In the lab, C16H6S6 (C2/c) at ambient pressure shows a volume of 12.73 Å³/atom (160 K, diffraction). C16H6S6 in C2/c, No. 15 (under 1 GPa pressure) was studied in r²SCAN+D4, where its average volume per atom equals 11.9 Å³ per atom.
As measured, unstrained CaMgC2O6 (R-3) has a volume of 10.71 Å³/atom (diffraction). dolomite CaMgC2O6 in R-3 (-0.8% uniaxial strain along [11-20]) was studied in DFT-r2SCAN, where its average volume per atom equals 10.6 Å³ per atom.